First-principles data

Q: What does DFT-PBE give for GeSi$_{2}$O$_{6}$ [C222] ([100] axis strained uniaxially by +0.8%)?
A: The longest Si–neighbour distance in the first coordination sphere is 1.628 angstrom and the mean lateral strain ε$_{lat}$ is -0.279 %.

Q: What does DFT-r2SCAN give for HfZrO4 [Pc] (-1.6% biaxial strain in the (001) plane)?
A: The reciprocal of the direction-averaged inverse hole effective mass is 2.109 m_e, the total energy per atom referenced to zero strain is 8.356 meV atom⁻¹ and the average in-plane stress (σ$_{xx}$ + σ$_{yy}$)/2 (tensile > 0) is -7.073 GPa.

Task: estimate the GW (G0W0@PBEsol) result for Ga$_{2}$AlN$_{3}$ [P3m1].
Answer: theoretical VBM–CBM gap 3.8 eV
Experiment gives Ga2AlN3 (alloy, P63mc) a band gap of 4.09 eV (film, photoluminescence peak).

Q: What does DFT (LDA) give for KCoO$_{2}$ [Cmme] (under biaxial strain of +3% in the (001) plane)?
A: The average volume per atom is 14 Å^3/atom.
As measured, unstrained KCoO2 (P4/nmm) has a volume of 14.36 Å³/atom (diffraction).